Task: estimate the HSE06 result for Ca$_3$YPt$_4$ (I4/mmm, #139) (uniaxial [001] strain of -0.75%).
Answer: cell volume per atom 21.2 Å³/atom

Task: estimate the r2SCAN result for AgInSn (F-43m, #216).
Answer: cell volume per atom 24.6 Å³/atom

Task: estimate the GFN1-xTB (tight binding) result for ordered Si$_{0.25}$Ge$_{0.75}$ (R3m, #160).
Answer: cell volume per atom 23.7 Å³/atom

Task: estimate the PET-OMAD-S (machine-learned potential) result for SbBPAs (R3m, #160).
Answer: cell volume per atom 18.2 Å³/atom

Task: estimate the HSE06 result for IrGe$_4$ (P3$_1$21, #152).
Answer: cell volume per atom 17.4 Å³/atom

Experimentally, In2Te5 (C2/c) has a volume of 35.19 Å³/atom (diffraction).
Q: What does r2SCAN give for In$_2$Te$_5$ (C2/m, #12) (remark: doubtful: it relaxed to a cell whose proportions differ from the given one's by over 8%)?
A: The cell volume per atom is 33.6 Å³/atom.

Task: estimate the N12 result for AlBPSb (Pm, #6) ((001) biaxial strain, ε = -3%).
Answer: cell volume per atom 17.9 Å³/atom

Q: What does SevenNet-l3i5 (machine-learned potential) give for RbLi2YCl6 (R-3, #148)?
A: The cell volume per atom is 30.3 Å³/atom.

Task: estimate the r2SCAN result for Ta$_2$Cr (I4/mmm, #139) (uniaxial [110] strain of +1%).
Answer: cell volume per atom 15.8 Å³/atom

Task: estimate the PBEsol result for Pb$_4$Sn$_3$S$_6$Se (Cm, #8) (P = 1 GPa).
Answer: cell volume per atom 24.8 Å³/atom

Q: What does r2SCAN give for VMnPd6 (P4/mmm)?
A: The cell volume per atom is 14.6 Å³/atom.

Task: estimate the PBEsol result for TaVCo$_2$ (P2$_1$/m, #11) (P = 12 GPa).
Answer: cell volume per atom 12.1 Å³/atom

Task: estimate the r2SCAN result for Pd2TeSeS2 (P1) (-0.5% biaxial strain in the (001) plane).
Answer: cell volume per atom 23.0 Å³/atom

Task: estimate the r2SCAN result for Pb$_3$Si$_6$C (Imm2, #44).
Answer: cell volume per atom 23.0 Å³/atom

Q: What does LDA give for CrFe$_2$Al (F-43m, #216) (remark: doubtful)?
A: The cell volume per atom is 11.1 Å³/atom.

Task: estimate the SevenNet-l3i5 (machine-learned potential) result for SnZnGe$_2$O$_6$ (R3, #146) (R3-ordered, unlike-pair fraction 100%).
Answer: cell volume per atom 11.0 Å³/atom

Q: What does PBEsol give for Ni$_2$CoAl$_4$ (P4/mmm, #123)?
A: The cell volume per atom is 12.9 Å³/atom.

Q: What does r²SCANh give for Pb3STeSe (C2/m, #12)?
A: The cell volume per atom is 30.1 Å³/atom.

Q: What does PBEsol give for Cd$_2$Pb$_3$S$_3$Se$_2$ (Imm2, #44)?
A: The cell volume per atom is 24.4 Å³/atom.

Task: estimate the HSE06 result for CsSbSeTe (R3m, #160).
Answer: cell volume per atom 35.8 Å³/atom

Task: estimate the AM05 result for Sr$_4$SbAsBr$_2$ (I-4m2, #119).
Answer: cell volume per atom 34.2 Å³/atom

Q: What does r2SCAN give for BiSbTe (P4/nmm, #129)?
A: The cell volume per atom is 30.9 Å³/atom.

Task: estimate the r2SCAN result for Cr3WTi2C6 (C2/m) (-4.5% uniaxial strain along [010]).
Answer: cell volume per atom 9.4 Å³/atom

Q: What does MACE-MPA-0 (machine-learned potential) give for CdHfSi$_2$O$_7$ (C2, #5)?
A: The cell volume per atom is 12.6 Å³/atom.

Experiment gives unstrained Ba3Nb2O8 (R-3m) a volume of 17.29 Å³/atom (diffraction).
Task: estimate the r2SCAN result for palmierite-type Ba3Nb2O8 (R-3m) (-1% biaxial strain in the (0001) plane).
Answer: cell volume per atom 17.2 Å³/atom

Task: estimate the HSE06 result for monoclinic Cu2GeS3 (Cc) (-2% biaxial strain in the (100) plane).
Answer: cell volume per atom 18.1 Å³/atom

Q: What does PBEsol give for FeCo$_2$Pt$_5$Ni$_2$ (P2/m, #10)?
A: The cell volume per atom is 13.0 Å³/atom.

Q: What does MS1 give for Pb3Si3N8 (P-6) (-1.6% biaxial strain in the (0001) plane)?
A: The cell volume per atom is 13.5 Å³/atom.

Task: estimate the PBEsol result for AgAu$_5$In$_2$ (Pmm2, #25).
Answer: cell volume per atom 17.9 Å³/atom

Q: What does r²SCAN-L give for AuAl (P2$_1$3, #198)?
A: The cell volume per atom is 16.9 Å³/atom.

Experiment gives unstrained Ta2SnO6 (Cc) a volume of 12.85 Å³/atom (diffraction).
Task: estimate the PBEsol result for Ta$_2$SnO$_6$ (C2/m, #12) ((001) biaxial strain, ε = -0.8%).
Answer: cell volume per atom 14.3 Å³/atom

Q: What does r2SCAN give for Zn3Sb2 (C2/m)?
A: The cell volume per atom is 25.3 Å³/atom.